Simulation summary

We ran r²SCAN+U on NiSc2O4 in P21/c and found that its theoretical smallest valence-to-conduction band separation at the same k-point is 4.01 eV.

We ran r²SCAN+U on BaNi2SiO6 in P21/m and found that its theoretical smallest valence-to-conduction band separation at the same k-point is 0.80 eV.

We ran r²SCAN on Sr2MgIn2N4 in C2/c and found that its theoretical smallest valence-to-conduction band separation at the same k-point is 1.07 eV.

When Cu5GaO4 in P-3m1 is calculated with HSE, the theoretical smallest valence-to-conduction band separation at the same k-point is 1.41 eV and the calculated density is 5.95 g/cm^3.

We ran r²SCAN on GaSiO2 in P21/c and found that its theoretical smallest valence-to-conduction band separation at the same k-point is 0.32 eV.

We ran r²SCAN on Ge3Se4 in P-1 and found that its theoretical smallest valence-to-conduction band separation at the same k-point is 1.94 eV.

When TiSi2N4 in R-3m is calculated with r²SCAN, the theoretical smallest valence-to-conduction band separation at the same k-point is 2.04 eV.

We ran HSE on MgBe2H6 in C2/c and found that its theoretical smallest valence-to-conduction band separation at the same k-point is 6.16 eV.

We ran HSE on MgCO3·5H2O in P-1 and found that its theoretical smallest valence-to-conduction band separation at the same k-point is 6.67 eV.

When KrF2 in P212121 is calculated with HSE, the theoretical smallest valence-to-conduction band separation at the same k-point is 5.26 eV.

When Cu3AuTe2 in I4132 is calculated with HSE, the theoretical smallest valence-to-conduction band separation at the same k-point is 0.37 eV.

We ran HSE on HB3O5 in P21 and found that its theoretical smallest valence-to-conduction band separation at the same k-point is 9.83 eV.

When BaMgS2 in Pnma is calculated with HSE, the theoretical smallest valence-to-conduction band separation at the same k-point is 2.90 eV.

Experimentally, BeO (wurtzite, P63mc) has a band gap of 10.6 eV. We ran HSE on BeO in F-43m and found that its theoretical smallest valence-to-conduction band separation at the same k-point is 9.57 eV.

When MgBe3O4 in Pmn21 is calculated with HSE, the theoretical smallest valence-to-conduction band separation at the same k-point is 7.75 eV, the calculated density is 3.04 g/cm^3 and the energy relative to competing phases is 72 meV per atom.

We ran HSE06+D3 on C12H8N4S2 in P21/c and found that its theoretical smallest valence-to-conduction band separation at the same k-point is 1.19 eV, its calculated density is 1.57 g/cm^3 and its energy relative to competing phases is 338 meV per atom.